| Crystal | Space group | Case | expt. | Theory | Volume per atom [Å3/atom] |
|---|---|---|---|---|---|
| Sc6O | P-31m, no. 162 | biaxially strained by -3.6% in the (0001) plane | - | PBEsol | 19.2 |
| La4SSe5 | Immm | - | - | r²SCAN | 31.5 |
| α-TiAu | - | biaxially strained by +3% in the (110) plane | unstrained TiAu (Pm-3m): volume 17.23 Å³/atom (diffraction) | PBEsol | 17.0 |
| Pb7SSe5Te | R3m, no. 160 | uniaxial [0001] strain of -1.5% | - | PBEsol | 28.5 |